GGA-PBEsol run on orthorhombic YCuOS [Pmm2, no. 25], at 15 GPa finished: unit-cell parameter a = 3.677 Å, lattice constant b = 4.177 Å, c-axis length = 3.830 Å, crystallographic density D_x = 5.661 g/cm³, average nearest-neighbor distance ⟨d_NN⟩ = 2.096 Å, longest Cu bond length in the first coordination shell = 2.258 Å
GGA-PBE run on spinel ZnIn2O4 [Fd-3m, no. 227], -2.4% axial strain in the [001] direction finished: crystallographic density D_x = 6.471 g/cm³, average nearest-neighbor distance ⟨d_NN⟩ = 2.090 Å, minimum first-shell distance around Zn = 2.051 Å, longest Zn bond length in the first coordination shell = 2.051 Å, strain averaged over the two transverse directions = 0.863 %
TPSS run on orthorhombic Ag2PbGeTe4 [Ama2, no. 40] finished: conduction-band effective mass = 0.38 m0
GGA-PBEsol run on tetragonal Ni3Cu3Sb2 [P-4m2, no. 115] finished: volume per atom = 13.2 Å³ per atom
MACE-MPA-0 (machine-learned potential) run on monoclinic Fe2CoNiB4 [Pm, no. 6], [001], [010] shear strain component = +3.6% finished: strain energy = 5.859 meV per atom, shearing stress (τ) = 6.663 GPa
PET-OMAD-S+D3(BJ) (machine-learned potential) run on tetragonal HfSiO4 [I4_1md, no. 109], at 5 GPa finished: volume per atom = 9.8 Å³ per atom [experiment: HfSiO4 (I41/amd) at ambient pressure: volume = 10.73 Å³/atom (diffraction)]
PET-OMAD-S (machine-learned potential) run on monoclinic Ta2WPtSi4 [Pm, no. 6], -0.75% axial strain in the [010] direction finished: volume per atom = 14.8 Å³ per atom
PBE+U run on EuAg8P4 [I4/m] finished: unit-cell parameter a = 10.86 Å, c-axis length = 4.353 Å
optB88-vdW run on hexagonal MoSeTe [P6_3mc, no. 186] finished: elastic constant C13 = 12.33 GPa, elastic constant C33 = 47.18 GPa, elastic constant C44 = 12.29 GPa, Poisson's ratio (Hill) = 0.244
GGA-PBEsol run on monoclinic Al4P2AsSb [Cm, no. 8], with the lattice vectors of Ga4P2AsSb finished: bulk modulus B_0 = 77 GPa
SevenNet-l3i5 (machine-learned potential) run on rhombohedral AgYSTe [R3m, no. 160] finished: lowest optical phonon frequency at Γ (imaginary shown as negative) = 34.68 cm⁻¹
SevenNet-l3i5 (machine-learned potential) run on tetragonal Mn2CoPd [P4/mmm, no. 123] finished: Voigt–Reuss–Hill shear modulus = 61.68 GPa, Young's modulus E in the Hill approximation = 164.3 GPa, elastic constant C11 = 229.8 GPa, elastic constant C12 = 117.4 GPa, elastic constant C13 = 144.5 GPa, elastic constant C33 = 198.6 GPa
GGA-PBE run on anti-Ruddlesden-Popper Sr4Sb2O finished: lowest optical phonon frequency at Γ (imaginary shown as negative) = -45.32 cm⁻¹
GGA-PBEsol run on YSc2N3 [I4/mmm], -1.5% biaxial strain in the (110) plane finished: computed band gap = 0.00 eV
PBE+U run on Li5V2Fe5O12 [C2] finished: unit-cell parameter a = 5.154 Å, lattice constant b = 9.077 Å, c-axis length = 9.973 Å, lattice parameter β (conventional cell) = 100.2 °
GGA-PBEsol run on rhombohedral Ta2NbW2C5 [R-3m, no. 166], -1.5% isotropic strain within the (0001) plane finished: out-of-plane strain ε_⊥ for the (0001) orientation = 1.196 %